{"compound": "YAl2N3(110) surface", "space_group": "Cmc21", "system": "15.0 Å thick", "method": "PBEsol", "electron affinity (EA) [eV]": 1.63}
{"compound": "SiSn(11-20) surface", "space_group": "P63mc", "system": "H-terminated 6.3 Å slab", "method": "HSE06@PBE", "electron affinity (EA) [eV]": 2.82}
{"compound": "chalcopyrite LiInTe2", "space_group": "I-42d", "system": "(110) surface, 9.2 Å film", "method": "PBE", "electron affinity (EA) [eV]": 3.93}
{"compound": "ZnSnS2", "space_group": "R3m", "system": "2D form, 1-layer", "method": "LDA", "remark": "doubtful", "electron affinity (EA) [eV]": 4.47}
{"compound": "InTe", "space_group": "R3m", "system": "2D form, 2 monolayers", "method": "HSE06@PBE", "electron affinity (EA) [eV]": 3.82}
{"compound": "CdI2-type HfSe2", "system": "2D form, 4 monolayers", "method": "PBE+D3(BJ)", "electron affinity (EA) [eV]": 5.08}
{"compound": "WSSe", "space_group": "P-3m1", "system": "2D form, 3 monolayers", "method": "PBE", "remark": "doubtful", "electron affinity (EA) [eV]": 4.28}
{"compound": "ZnS", "system": "thin film exposing the (10-10) face, roughly 10 Å in thickness, outermost S sites occupied by Te", "method": "PBE", "electron affinity (EA) [eV]": 3.59}
{"compound": "Ge-I(001) surface", "system": "H-terminated 8.6 Å slab", "method": "HSE06", "electron affinity (EA) [eV]": 3.41}
{"compound": "PbSnSSe(11-20) surface", "space_group": "R3m", "system": "8.5 Å thick", "method": "optB88-vdW", "electron affinity (EA) [eV]": 3.75}
{"compound": "GeSb2STe3", "space_group": "R3m", "system": "sheet, 1 layer", "method": "LDA", "remark": "doubtful", "electron affinity (EA) [eV]": 4.50}
{"compound": "alpha-GeS", "system": "2D form, 3 monolayers", "method": "PBE0@PBE", "electron affinity (EA) [eV]": 2.98, "experimental value": "GeS (Pnma): electron affinity 4.11 eV (photoemission ionisation energy minus band gap)"}